crystal  symmetry  system  theory  remark  result  experiment
GdTaB4  P6/mmm  -  r²SCAN, with independent particles  -  365 nm k value of the film 2.33; n (film, λ = 365 nm) 2.66  -
orthorhombic indium tungstate  -  -  r2SCAN  -  density 5.07 g/cm^3; energy above the lowest-energy combination of other phases 9 meV atom⁻¹; E_coh 5.86 eV per atom  -
In₂IrPr(112) slab  Cmcm  -  r2SCAN  -  E_vac − EF 3.87 eV  -
InCo₂Nd₂  Cmmm  -  r2SCAN  4f moments left out  magnetic moment per atom 0.00 μB/atom  -
pyrochlore Lu2Ti2O7  Fd-3m  -  r2SCAN  -  density 7.41 g/cm^3; E_coh 7.04 eV per atom  density 7290 kg/m³
Ga₄SmCa  F4̄3m  -  anisotropic Eliashberg theory in r²SCAN  -  r2SCAN superconducting critical temperature from the anisotropic Eliashberg equations 1.6 K  -
Ni3InSn2  P6/mmm  (0001) surface, no spin  r2SCAN  -  surface formation energy 1.20 J m-2  -
Ho3InN  Pm-3m  -  r2SCAN  4f moments left out  magnetic moment per atom 0.00 μB/atom  -
V₂TiO₄  Fd3̄m  start: r²SCAN  G0W0@r²SCAN  -  QP gap Eg from r2SCAN-based G0W0 1.22 eV; spin-conserving Eg^dir (G0W0/r²SCAN) 1.26 eV; energy separation between spin-up and spin-down conduction band edges from one-shot GW on r2SCAN 0.00 eV; spin splitting ΔE_VBM (G₀W₀/r²SCAN) 0.00 eV  -
ZnCa₂Se₂S  Cmc2₁  -  HSE06  -  calculated bandgap 3.28 eV  -
MgCu₂SiTe₄  I4̄2m  -  r2SCAN  -  calculated EP at the smallest direct gap 5.33 eV  -
Zn2PI  I-42d  -  HSE06  -  calculated bandgap 2.85 eV  -
Ba3GaN3  P63/m  -  phonons at Γ and the response to a field (r²SCAN)  -  zero-frequency dielectric constant ε(0) given to AMSET 19.0; effective phonon energy for polar optical scattering 40 meV  -
Cs5Bi2  Ibam  (021) surface  r2SCAN  -  E_vac − EF 2.05 eV  -
double perovskite RhZnLa₂O₆(011) slab  -  -  r2SCAN  -  surface formation energy 1.29 J m-2  -
ilmenite-type zinc metatitanate  R3̄  -  r²SCAN+rVV10  -  atomic volume 10.2 Å3/atom  -
Ba2SnSi2O8  P4bm  -  r²SCAN+U  -  magnetic moment per atom 0.00 μB/atom  -
Ti₆C₅  C2/m  -  r2SCAN  -  magnetic moment per atom 0.00 μB/atom  -
Hf₂BC(010) slab  Cmcm  -  r2SCAN  -  surface formation energy 2.17 J m-2  -
perovskite NdRhO3  Pnma  -  r2SCAN  -  atomic volume 12.2 Å3/atom  volume 12.01 Å³/atom (294 K, diffraction)
tetragonal perovskite sodium tantalate  -  -  r2SCAN  -  r2SCAN-calculated ε_inf 4.73  -
olivine-type SnMg₂Se₄(100) slab  -  -  r²SCAN+rVV10  -  ionization potential 6.48 eV  -
Ti₇Ga₂O₆  C2/m  -  r2SCAN  -  atomic volume 11.8 Å3/atom  -
MgSHI  P6₃mc  -  an optimally tuned hybrid (PBE-based)  -  tuned short-range Fock exchange fraction α 50.3 %; position variance ⟨r²⟩ − ⟨r⟩² of the tuning Wannier function 2.89 Å²  -
Ga₄ZnMn₅  P1̄  -  r2SCAN  -  atomic volume 14.1 Å3/atom  -
ZnAg₂SiS₄  Pc  -  HSE06 with spin-orbit coupling where it matters, at 300 K  -  n-type DOS effective mass md* at the HSE06 level 0.23 m0  -
Ti₃Mg  P6₃/mmc  start: PBEsol  G0W0@PBEsol  -  inelastic lifetime τ of 2 eV electrons from PBEsol-based G0W0 2.99 fs; electron IMFP at 2 eV from PBEsol-based G0W0 0.5 nm; quasihole lifetime at 2 eV from one-shot GW on top of PBEsol 1.7 fs; hole λ_inel (2 eV, G₀W₀ on PBEsol) 0.5 nm; electron IMFP at 5 eV from PBEsol-based G0W0 0.3 nm  -
FeWSi  F4̄3m  -  AMSET without the carriers' screening of phonons (r²SCAN's bands fitted to HSE06's, with spin-orbit coupling)  -  POP share of the total electron scattering rate at 600 K (pure crystal) 98 %; n-type power factor anisotropy at 600 K (AMSET, best-axis peak over worst-axis value at the same doping) 1.0; n-type PF_max at 600 K (AMSET, best axis) 52.3 μW/(cm K²); AMSET n-type conductivity at 600 K for n = 10¹⁹ cm⁻³ 587 S/cm; μn from AMSET at 600 K and 10¹⁹ electrons/cm³ 366 cm² V⁻¹ s⁻¹  -
Th6Mn23  Fm-3m  -  r2SCAN  -  K0 68 GPa  -
lithium hexafluoroarsenate  R3̄  -  r²SCAN+rVV10  -  density 3.70 g/cm^3; energy above the lowest-energy combination of other phases -141 meV atom⁻¹; E_coh 3.88 eV per atom  -
orthorhombic neodymium gallate  -  gap: HSE06, wavelength: 589, thickness: 500  r²SCAN with independent particles and HSE06's gap, at 589 nm  4f levels left out  index of refraction at λ = 589 nm (if hν is below the direct bandgap) 2.07; birefringence at 589 nm (if below the direct band gap) 0.035  -
ZrLa₂O₅  Pnma  -  HSE06  without LO-TO splitting  highest-frequency Γ mode without LO–TO splitting 747 cm⁻¹  -